Simulation summary

When Ag2Te2Se in C2/m is calculated with WC, the average DOS within approximately ±0.2 eV of the Fermi level is 0.555 states/eV per atom.

When the nickel indium tin sulfide Ni3InSnS2 in R-3m is calculated with PET-MAD-S 1.6 (machine-learned potential), the average volume per atom is 16.1 Å³/atom.

When La6CuAgAl6Si4 in P-62m is calculated with GGA-PBEsol, the average volume per atom is 21.7 Å³/atom.

We ran rev-vdW-DF2 on the tin hafnium molybdenum sulfide SnHfMoS6 in P3m1 and found that its average DOS within approximately ±0.2 eV of the Fermi level is 0.216 states/eV per atom.

We ran HSE on Tl2HCl in P4/mmm and found that its me* is 0.38 m0.

We ran r²SCAN on RhCu6 in Fmmm and found that its mass density is 9.569 g/cm3, its average nearest-neighbor distance ⟨dNN⟩ is 2.463 angstrom, its lattice parameter a is 2.689 angstrom, its unit-cell parameter b is 4.262 angstrom, its length of lattice vector c is 29.33 angstrom and its average Rh-site bond length (14 nearest neighbors) is 2.714 angstrom.

When the manganese iron selenide MnFeSe2 in P-4m2 is calculated with HSE06+D3(BJ), the magnetic moment per atom is 1.75 μB per atom.

When ordered CuS0.25Te0.75 in P4mm is calculated with TM (remark: doubtful: it includes the strain energy of another functional's geometry), the ΔEf is -0.07 eV per atom.

When L10 AuCu in P4/mmm (+0.8% uniaxial strain along [110]) is calculated with r²SCAN, the average volume per atom is 14.5 Å³/atom. Measurements on unstrained AuCu (P4/mmm) find a volume of 14.39 Å³/atom (diffraction).

When Hf5C4As in Immm is calculated with r²SCAN, the bulk modulus B is 208 GPa.

We ran RPA@r²SCAN on Hg2BiSbO6 in R-3 and found that its ΔEf is -1.03 eV per atom.

We ran r²SCAN on the uranium iron germanide UFe6Ge6 in P6/mmm (remark: doubtful) and found that its ΔEf is -0.10 eV per atom.

When PbMgPF in P4/nmm (with the lattice vectors of BaMgPF) is calculated with HSE, the computed bandgap is 1.55 eV.

We ran r²SCAN on the Co-Pt-Pd compound CoPtPd2 in I-4m2 (with the lattice vectors of CoPtNi2) and found that its magnetic moment per atom is 0.72 μB per atom.

When the calcium vanadium iodide CaVI4 in P2/m is calculated with r²SCAN+rVV10, the magnetic moment per atom is 0.50 μB per atom.

We ran OFR2 on AgAu2CuIn2 in P3m1 (on the lattice of NiAu2CuIn2) and found that its average DOS within approximately ±0.2 eV of the Fermi level is 0.229 states/eV per atom.

When ordered Sn0.75Si0.75Ge0.5C in P3m1 (under 2 GPa) is calculated with r²SCAN+rVV10, the average volume per atom is 16.4 Å³/atom.

We ran r²SCAN on CsCoCl3 in P63/mmc (+2.25% biaxial strain in the (0001) plane, other dimensions held) and found that its average nearest-neighbor distance ⟨dNN⟩ is 2.693 angstrom, its d_min(Co–first shell) is 2.439 angstrom and its maximum first-shell bond length around cobalt is 2.439 angstrom.

We ran MACE-MPA-0 (machine-learned potential) on the manganese zinc indium nitride MnZn2InN in P4/mmm and found that its lowest ω_opt(Γ) (< 0 if imaginary) is -101.6 cm^-1.

When the Lu-Ni-In compound Lu6NiIn2 in P-62m is calculated with r²SCAN, the average volume per atom is 25.3 Å³/atom.

We ran PET-OMat-S (machine-learned potential) on TiCo in Pnma and found that its average volume per atom is 13.3 Å³/atom.

When the Co-Ru-Ag compound CoRuAg14 in Cmmm is calculated with HSE, the computed bandgap is 0.00 eV.

We ran BEEF-vdW on the Fe-Ru compound FeRu7 in Fm-3m and found that its magnetic moment per atom is 0.20 μB per atom.

When D019 MoIr3 ([1-100] axis strained by +3%, remaining dimensions unchanged) is calculated with PET-OMAD-S (machine-learned potential), the ΔE vs. the undeformed cell is 22.17 meV per atom and the uniaxial normal stress (compression negative) is 15.41 GPa.

We ran HSE on Sn2Si4C5Ge in Pmm2 and found that its average DOS within approximately ±0.4 eV of the Fermi level is 0.041 states/eV per atom.

When ordered Hf0.5Ti0.5NiCuIn in P-4m2 (P-4m2 chemical order, 100% hetero-pairs) is calculated with MACE-MPA-0 (machine-learned potential), the average volume per atom is 15.4 Å³/atom.

When the thallium yttrium bismuth sulfide Tl2YBiS4 in P2/m (with the lattice vectors of K2YBiS4) is calculated with GGA-PBEsol, the θD from elastic constants is 221.5 K.

When NaPuCO5 in P6_3/mmc (+1.2% biaxial strain parallel to (11-20)) is calculated with HSE, the magnetic moment per atom is 0.38 μB per atom.

We ran GW (G0W0 from HSE06) on Al7P2AsSb4 in R3m and found that its computed minimum direct band gap is 1.435 eV.

When Co3Ni5Ge4 in P3m1 is calculated with r²SCAN (remark: doubtful: the cells may be in different spin or electronic states, so their differences needn't come from the stated change), the lattice parameter a is 3.962 angstrom, the length of lattice vector c is 10.04 angstrom, the mass density is 9.253 g/cm3 and the average nearest-neighbor distance ⟨dNN⟩ is 2.361 angstrom.

When the cesium sodium niobium oxide CsNa2NbO4 in I-42m is calculated with GGA-PBEsol, the bulk modulus B is 41 GPa.

We ran r²SCAN+rVV10+SOC on the niobium tungsten nickel germanide NbW3Ni4Ge4 in Pm and found that its average DOS within approximately ±0.4 eV of the Fermi level is 0.430 states/eV per atom.